The (101) surface of VMo2B2 in P4/mbm (8.2 Å film) was studied in HSE06 (remark: doubtful: it includes the strain energy of another functional's geometry), where its E_surf equals 3.8 J m-2.

Within PBEsol, an atomically thin sheet of monoclinic PtSe₆V₂ in C2/m, no. 12 (1-layer-thick film) is found to have an E_vac − EF of 5.2 eV.

Within r²SCAN, the trigonal Al₂BGaP₄(11-20) surface in P3m1, no. 156 (film thickness 7.4 Å) is found to have an E_surf of 0.6 J m-2.

MnNiCu2 in I-4m2 was studied in r²SCAN, where its mean atomic volume equals 12 A^3/atom.

the hexagonal zirconium monoxide(10-11) surface (film thickness 10.4 Å) was studied in HSE06, where its E_vac − EF equals 3.1 eV.

Within TPSS, Bi replacing Si (Bi_Si) in monoclinic O₅SiW in C2/c, no. 15 (1/4 substitution) is found to have a net spin magnetisation per cell of 1 Bohr magnetons and a maximum site-projected spin moment of 0.169 Bohr magnetons.

Within r2SCAN+SOC, a neutral Si vacancy (V_Si) in orthorhombic MgRh₂Si in Cmcm, no. 63 (relative to the pure elements, supercell of 24 atoms) is found to have a formation enthalpy of 3.4 eV.

the tetragonal CrMoW(100) surface in P4/nmm, no. 129 (film thickness 6.1 Å) was studied in r²SCAN, where its E_vac − EF equals 3.9 eV.

Within vdW-DF-cx, a neutral Bi antisite on the Sr site (Bi_Sr) in monoclinic BiLuO₆Sr₂ in C2/m, no. 12 (relative to the pure elements, supercell of 30 atoms) (remark: doubtful: it includes the strain energy of another functional's geometry) is found to have a formation enthalpy of 4.6 eV.

Within HSE06, a neutral Zr antisite on the Mg site (Zr_Mg) (14-fold site) in rhombohedral Cu₄Mg₃Zr in R-3m, no. 166 (32 atoms/cell) is found to have a density of electronic states g(E) within roughly 0.4 eV on either side of the Fermi level of 0.386 states/eV per atom.

Within r2SCAN+rVV10, hexagonal Pd₂SiY in P6₃/mmc, no. 194 is found to have a calculated electronic band gap of 0.0 eV.

Within r²SCAN, the tetragonal In₃Sr₄Zn(110) surface in P4/mmm, no. 123 (film thickness 5.6 Å) is found to have an E_vac − EF of 2.7 eV.

monoclinic Hf₂Se₃ in C2/c, no. 15 was studied in PBEsol, where its bulk modulus equals 87 GPa.

Within HSE06, a neutral Y antisite on the Sc site (Y_Sc) in monoclinic BBr₅Sc₂Y₂ in C2/m, no. 12 (30 atoms/cell) is found to have a density of electronic states g(E) within roughly 0.4 eV on either side of the Fermi level of 0.301 states/eV per atom.

tetragonal AuCa₄Pt in P4/mmm, no. 123 was studied in PET-OMat-S (machine-learned potential), where its GH equals 15.60 GPa, its E_Hill equals 41.36 GPa, its elastic constant C11 equals 58.79 GPa, its elastic constant C12 equals 40.71 GPa, its elastic constant C13 equals 19.43 GPa and its elastic constant C33 equals 78.23 GPa.

Within r2SCAN+rVV10, a neutral interstitial O atom (Oᵢ) in trigonal Ge₂SnTe₃ in P3m1, no. 156 (relative to the pure elements, supercell of 24 atoms) is found to have a formation enthalpy of -0.7 eV.

Br substituting for S (site 5 of 8) in TaNb2WS8 in R3m (1 in 24) was studied in r2SCAN+D3(BJ), where its density of electronic states g(E) within roughly 0.4 eV on either side of the Fermi level equals 0.489 states/eV per atom.

monoclinic Co₃Fe₅NiPd in Cm, no. 8 was studied in PBEsol+DMFT, where its calculated electronic band gap equals 0.0 eV.

the monoclinic CaIrO₄(010) surface in P2₁/c, no. 14 (film thickness 5.1 Å) was studied in HSE12s, where its calculated electronic band gap equals 1.7 eV.

Ca2Pd3 in P4/mbm was studied in MS-PBEl (remark: doubtful: it includes the strain energy of another functional's geometry), where its formation energy per atom equals -0.5 eV per atom.

the monoclinic AgTe₂Tl₃(010) surface in P2₁/c, no. 14 (film thickness 11.1 Å) was studied in HSE06 (remark: doubtful: differences from other cells or methods may come from unequal k-meshes, smearings or other settings), where its E_vac − E_VBM equals 4.9 eV.

A neutral Sb vacancy (V_Sb) in rhombohedral Br₆K₂RbSb in R3, no. 146 (40 atoms/cell) was studied in r2SCANh, where its calculated maximum gap around the Fermi energy equals 2.408 eV, its calculated energy of the lowest unoccupied state relative to the highest occupied state equals 1.464 eV, its net spin magnetisation per cell equals 3 Bohr magnetons and its maximum site-projected spin moment equals 0.369 Bohr magnetons.

Within SCAN+rVV10, S replacing Se (S_Se) in monoclinic CrISe in P2₁/m, no. 11 (1/8 substitution) is found to have a net spin magnetisation per cell of 24 Bohr magnetons and a maximum site-projected spin moment of 3.155 Bohr magnetons.

Measurements on TaPd3 (I4/mmm) find a formation enthalpy of -144.4 kJ/mol (direct synthesis calorimetry at 1473 K). TaPd3 in P21/m was studied in r2SCAN+SOC (remark: doubtful: it includes the strain energy of another functional's geometry), where its formation energy per atom equals -0.5 eV per atom.